First-principles data

Formula; Space group; Case; Functional; Remark; Result; experiment
V2NbTaN4; Pmm2, #25; -; DFT (PBEsol); -; formation energy -1.3 eV per atom; -
epsilon-Fe3N; -; -; DFT (PBEsol); -; mean atomic volume 10 Å³ per atom; volume = 10.58 Å³/atom (diffraction)
RuGe; P6_3/mmc, #194; -; DFT (PBE); -; total energy with respect to the P213 structure 509.8 meV atom⁻¹; -
ThSbTe; P4/nmm, #129; -; DFT (r2SCAN); -; formation energy -1.2 eV per atom; -
Zn5HgTe6; Cm, #8; -; HSE06@PBE; -; theoretical lowest direct band-gap energy E_dir 1.645 eV; -
IrPtRu2Si4; Pm, #6; -; DFT (PBE); -; average nearest-neighbor distance at the 6-coordinate Ir site 2.472 Å; -
BaAl2HfO6; P4/mmm; at 7.5 GPa; DFT (r2SCAN); -; ΔV/V -3.304 %; -
Pt8In2Te; P4/mmm; -1.5% biaxial strain in the (001) plane; DFT (PBE); -; DOS within ~0.4 eV of EF 0.424 states/eV per atom; -
Ga3As2Sb; P3m1, #156; -; DFT (PBE); -; lowest zone-center optical phonon frequency (negative if imaginary) 42.73 cm⁻¹; -
HgCu2Br4; I-42m, #121; -; DFT (r2SCAN); -; "elastic tensor component C13 15.70 GPa; elastic tensor component C33 22.06 GPa; elastic tensor component C44 6.74 GPa; Poisson's ratio from the Hill-averaged bulk and shear moduli 0.353; speed of sound (longitudinal, polycrystalline) 2.260 km s⁻¹; speed of sound (shear waves, polycrystal) 1.077 km s⁻¹"; -
Al2FeRu; P4/mmm, #123; -; SevenNet-0 (machine-learned potential); -; bulk modulus K 145 GPa; -
Ag3Na3P2; Pmmm, #47; -; DFT (PBEsol); -; mean atomic volume 25 Å³ per atom; -
cubic ZrO2; Fm-3m; -; HSE06@PBE; -; theoretical band gap Eg 5.5 eV; band gap = 5.8 eV (cubic fluorite, indirect)
Ti3HfSi3Ge; Pm, #6; -; DFT (PBE); -; formation energy -0.7 eV per atom; -
ZrHf3N4; Pm-3m, #221; -; revPBE; -; bulk modulus K 257 GPa; -
CoPt2Ni; Pmmm; -; MACE-MPA-0 (machine-learned potential); -; bulk modulus K 230 GPa; -
NbSeTe; R3m, #160; -; r2SCAN+rVV10; doubtful: it includes the strain energy of another functional's geometry; formation energy -0.7 eV per atom; -
HfZrO4; P-4m2, #115; -; DFT (r2SCAN); -; "crystal density 8.306 g/cm3; average nearest-neighbor distance 2.064 Å; a-axis lattice constant 3.582 Å; unit-cell edge length c 5.200 Å; average nearest-neighbor distance at the 4-coordinate Hf site 2.057 Å"; -
Al2CoRu; Fm-3m, #225; -2.4% uniaxial strain along [111], other dimensions held; PET-OMat-S (machine-learned potential); -; lowest zone-center optical phonon frequency (negative if imaginary) 216.2 cm⁻¹; -
PbGeP2; R3m, #160; -; optB86b-vdW; -; mean atomic volume 28 Å³ per atom; -
Sn2ZrBa3O9; Cmmm, #65; -; rigid-ion Morse (force field); -; mean atomic volume 14 Å³ per atom; -
BiPb; C2/m, #12; -1.6% biaxial strain in the (001) plane; DFT (PBE); -; "DOS within ~0.2 eV of EF 0.578 states/eV per atom; mean biaxial stress (tension positive) -0.004 GPa"; -
NbN; P63mc; -; DFT (PBE); -; "crystal density 6.718 g/cm3; average nearest-neighbor distance 1.982 Å; a-axis lattice constant 3.187 Å; unit-cell edge length c 6.009 Å; shortest Nb–X distance (X any atom) 1.982 Å"; NbN (cubic, Fm-3m): density = 8.36 g/cm³ (theoretical density)
GaAlP2; R3m; +3.6% biaxial strain in the (0001) plane; DFT (PBEsol); -; "strain energy 28.93 meV atom⁻¹; mean biaxial stress (tension positive) 6.090 GPa"; -
InAlPSb; R3m; +2% biaxial strain in the (0001) plane; DFT (LDA); -; "a-axis lattice constant 4.270 Å; unit-cell edge length c 20.68 Å; crystal density 4.492 g/cm3; average nearest-neighbor distance 2.560 Å; distance from aluminum to the closest atom in its first coordination shell 2.534 Å; maximum distance from Al to its first-shell neighbors 2.639 Å"; -
MoZrN2; P-6m2, #187; -0.5% biaxial strain in the (0001) plane; DFT (PBEsol); -; "DOS within ~0.2 eV of EF 0.479 states/eV per atom; mean Fermi speed 2.678 10⁵ m/s; strain energy 0.647 meV atom⁻¹; mean biaxial stress (tension positive) -2.163 GPa"; -
Ba2ZrTiO6; P4mm; -; MACE-MPA-0+D3(BJ) (machine-learned potential); -; total energy with respect to the Fm-3m structure 1.60 meV atom⁻¹; -
zinc-blende CdTe; F-43m, #216; -; DFT (LDA); -; bulk modulus K 46 GPa; bulk modulus = 42.1 GPa
CrO3; Ama2, #40; +1.6% biaxial strain in the (010) plane; PET-MAD-S 1.6+D3(BJ) (machine-learned potential); -; mean atomic volume 14 Å³ per atom; unstrained CrO3 (Ama2): volume = 14.71 Å³/atom (diffraction)
TiSiO4; I-4; -; DFT (PBE); -; mean atomic volume 21 Å³ per atom; -
Hg2Th; P6_3/mmc, #194; -2.4% biaxial strain in the (10-10) plane; DFT (r2SCAN); -; mean atomic volume 25 Å³ per atom; unstrained Hg2Th (P63/mmc): volume = 24.96 Å³/atom (diffraction)
RuMo; P-6m2, #187; -2% uniaxial strain along [11-20]; DFT (PBEsol); -; "DOS within ~0.2 eV of EF 0.870 states/eV per atom; mean Fermi speed 5.211 10⁵ m/s; strain energy 6.140 meV atom⁻¹; uniaxial stress (+ tensile, − compressive) -7.358 GPa"; -